HSE06 run on hexagonal Al5C3N (P63mc, no. 186), ε_biax = -2% in the (0001) plane finished: computed Eg = 1.69 eV [lab value: unstrained Al5C3N (alloy, P63/mmc): band gap = 2.2 eV]
TM run on FeB-type zirconium monogermanide finished: computed Eg = 0.00 eV [lab value: band gap = 0 eV (metallic, no gap)]
PBEsol+D3 run on orthorhombic SiSSe (Ima2, no. 46), ε_biax = +2% in the (010) plane (remark: doubtful: it relaxed to a cell whose proportions differ from the given one's by over 8%) finished: computed Eg = 1.87 eV
HSE12 run on tetragonal Sr2CaZn3 (P4/mmm, no. 123) finished: computed Eg = 0.00 eV